Computed values

GGA-PBEsol gives Li₃H₃As₂ [Pm] (remark: without LO-TO splitting) a maximum zone-center phonon frequency (no LO-TO splitting) of 2026 cm⁻¹. GGA-PBEsol gives tantalum monosulfide (TaS) [P6₃/mmc] (remark: without LO-TO splitting) a maximum zone-center phonon frequency (no LO-TO splitting) of 395 cm⁻¹. r²SCAN gives A-type lanthanum oxide ([0001], [112̄0] shear strain component = +1.2%) (remark: without LO-TO splitting) a maximum zone-center phonon frequency (no LO-TO splitting) of 443 cm⁻¹. In experiments on unstrained La2O3 (P-3m1), the highest zone-centre phonon is 408 cm⁻¹ (single crystal, Raman spectroscopy). PET-OMat-S (machine-learned potential) gives Lu₄SnC₂Sb [P6̄m2] (remark: without LO-TO splitting) a maximum zone-center phonon frequency (no LO-TO splitting) of 471 cm⁻¹. PET-OMat-S (machine-learned potential) predicts that Mn₂IrGe [P4/mmm] (remark: without LO-TO splitting) has a maximum zone-center phonon frequency (no LO-TO splitting) of 266 cm⁻¹. HSE gives BaLaTe₂ [R3̄m] (biaxially strained by +2% in the (0001) plane, cell otherwise fixed) (remark: without LO-TO splitting) a maximum zone-center phonon frequency (no LO-TO splitting) of 128 cm⁻¹. SevenNet-0+D3(BJ) (machine-learned potential) predicts that ScSb₂Se₂S₂Br [C2/m] (uniaxial strain ∥ [010]: -1%) (remark: without LO-TO splitting) has a maximum zone-center phonon frequency (no LO-TO splitting) of 285 cm⁻¹. DFT-LDA predicts that TaRh2Al [P4/mmm] (remark: without LO-TO splitting) has a maximum zone-center phonon frequency (no LO-TO splitting) of 340 cm⁻¹. SevenNet-l3i5 (machine-learned potential) predicts that ordered MoGe₀.₂₅Si₁.₇₅ [Pmm2] (remark: without LO-TO splitting) has a maximum zone-center phonon frequency (no LO-TO splitting) of 454 cm⁻¹. HSE predicts that Zr2Sn [I4/mmm] (remark: without LO-TO splitting) has a maximum zone-center phonon frequency (no LO-TO splitting) of 214 cm⁻¹. PET-OMAD-S (machine-learned potential) predicts that CuAu-ordered copper gallium diselenide (remark: without LO-TO splitting) has a maximum zone-center phonon frequency (no LO-TO splitting) of 253 cm⁻¹. In the lab, CuGaSe2 (chalcopyrite, I-42d) shows a highest zone-centre phonon of 273 cm⁻¹ (single crystal, E mode, Raman). SevenNet-0 (machine-learned potential) gives TiCr₃ [Immm] (remark: doubtful: it relaxed to a cell whose proportions differ from the given one's by over 8%; without LO-TO splitting) a maximum zone-center phonon frequency (no LO-TO splitting) of 292 cm⁻¹.